{"formula": "Ba2CrMnO6", "sg": "Fm-3m, #225", "xc": "PBE+U", "largest spin moment on one atom [μB]": 2.970}
{"formula": "cubic CaVO3", "case": "external pressure of 3 GPa", "xc": "r2SCAN", "remark": "doubtful", "largest spin moment on one atom [μB]": 0.923}
{"formula": "FeIr2In7", "sg": "Fmm2", "xc": "PBE", "largest spin moment on one atom [μB]": 2.320}
{"formula": "Ca4CrO6", "sg": "C2/c", "xc": "r2SCAN", "largest spin moment on one atom [μB]": 1.990}
{"formula": "Ba3HgMnO6", "sg": "R-3c, #167", "xc": "r2SCAN", "largest spin moment on one atom [μB]": 2.930}
{"formula": "potassium chromium disulfide", "sg": "R-3m, #166", "xc": "PBEsol", "largest spin moment on one atom [μB]": 2.741, "measured": "ordered moment 3.04 μB (powder, for Cr, neutron diffraction)"}
{"formula": "Eu7Co4InGe12", "sg": "P4/m, #83", "xc": "PBE+U", "largest spin moment on one atom [μB]": 6.710}
{"formula": "CsVI3", "sg": "P63/mmc, #194", "case": "opposite spins on successive (0001) layers", "xc": "PBEsol", "largest spin moment on one atom [μB]": 2.410, "energy relative to the ferromagnetic start [meV per V atom]": -141.3, "measured": "CsVI3 (CsNiCl3 type, P63/mmc): ordered moment 1.64 μB (for V, neutron diffraction)"}